Computed values

Mg3PoS2 [Cmc21] was studied in DD-RSH-CAM with spin-orbit coupling, where its computed minimum direct energy gap less the fundamental gap with the dielectric-dependent range-separated hybrid DD-RSH-CAM equals 0.04 eV. Within r2SCAN0, magnesite (magnesium carbonate) is found to have a total magnetic moment per atom of 0.0 μ_B/atom. tetragonal NaLiGa₂Te₄ [I4̄, no. 82] was studied in r2SCAN+rVV10, where its enthalpy of formation equals -0.7 eV/atom. Within DFT-r2SCAN, KAl(CO3)2 [R-3] is found to have a compression modulus of 69 GPa. Within r2SCAN+U, PbNi3O6 [P-31m] is found to have a total magnetic moment per atom of 0.0 μ_B/atom. Within DFT-r2SCAN, hexagonal Fe₃GeTe [P6̄m2, no. 187] is found to have a cell volume per atom of 16 Å³/atom. Within DFT-r2SCAN, tetragonal rhenium(IV) oxide (ReO₂) [I4/m, no. 87] is found to have a crystallographic density Dx of 10.63 g/cc, an energy relative to competing phases of 143 meV atom⁻¹, a cohesive energy of the solid of 5.91 eV/atom and a N(EF) of 0.17 per eV per atom. When ReO2 (phase not stated) is measured, the density is 11.4 g/cm³ (298 K). monoclinic gold(III) phosphate (AuPO₄) [C2/c, no. 15] was studied in DFT-HSE06, where its enthalpy of formation equals -1.3 eV/atom. D022 TaPd3 [I4/mmm] was studied in DFT-r2SCAN, where its shear modulus G equals 92 GPa and its Young's modulus (Y) equals 245 GPa. TiFeP [Pnma] was studied in DFT-r2SCAN, where its enthalpy of formation equals -1.0 eV/atom. Within vdW-DF-cx, NbBr4F [I-4] is found to have an enthalpy of formation of -1.3 eV/atom. Within DFT-r2SCAN, double perovskite NaLa₂IrO₆ is found to have a cell volume per atom of 13 Å³/atom. In the lab, NaLa2IrO6 (P21/c) shows a volume of 13.35 Å³/atom (diffraction). Within r2SCAN+U, tetragonal Tl₂MnCl₅ [P4/mmm, no. 123] is found to have a largest local moment of 3.75 μ_B, a magnetization of 0.00 T and a magnetic energy difference ΔE = E_other − EFM (lowest-energy other order) of -59 meV per magnetic atom. Within DFT-PBE, trigonal BaRu₂O₆ [P3̄1m, no. 162] is found to have a crystallographic density Dx of 5.28 g/cc, an energy relative to competing phases of -66 meV atom⁻¹ and a cohesive energy of the solid of 5.28 eV/atom. Within r2SCAN+rVV10, triclinic Rb₂PbCrCl₆ [P1̄, no. 2] is found to have an enthalpy of formation of -1.8 eV/atom. NaTi2MoO6 [Cm] was studied in r2SCAN+U, where its cell volume per atom equals 14 Å³/atom. Within DFT-r2SCAN, tetragonal CrFeCo₂ [P4/mmm, no. 123] is found to have an enthalpy of formation of 0.1 eV/atom. Within DFT-HSE06, tetragonal ordered Rb₀.₅Li₀.₅I [I4̄2d, no. 122] is found to have a computed energy band gap of 4.4 eV. monoclinic Y₈Ge₃I₈ [P2/m, no. 10] was studied in r2SCAN+rVV10, where its total magnetic moment per atom equals 0.0 μ_B/atom. orthorhombic CaAg₂GeS₄ [I222, no. 23] was studied in DD-RSH-CAM with spin-orbit coupling, where its computed minimum direct energy gap less the fundamental gap with the dielectric-dependent range-separated hybrid DD-RSH-CAM equals 0.45 eV. rhombohedral LuY(BO₃)₂ [R3̄, no. 148] was studied in DFT-PBE, where its computed energy band gap equals 5.1 eV. Eu4P2O [I4/mmm] was studied in r2SCAN+rVV10, where its cell volume per atom equals 24 Å³/atom. monoclinic TiAs₂Se₂S₃ [C2, no. 5] was studied in vdW-DF-cx, where its crystallographic density Dx equals 4.26 g/cc and its energy relative to competing phases equals 90 meV atom⁻¹. Within r2SCAN+rVV10, monoclinic Pd₅Cl₁₄ [C2, no. 5] is found to have a cell volume per atom of 23 Å³/atom.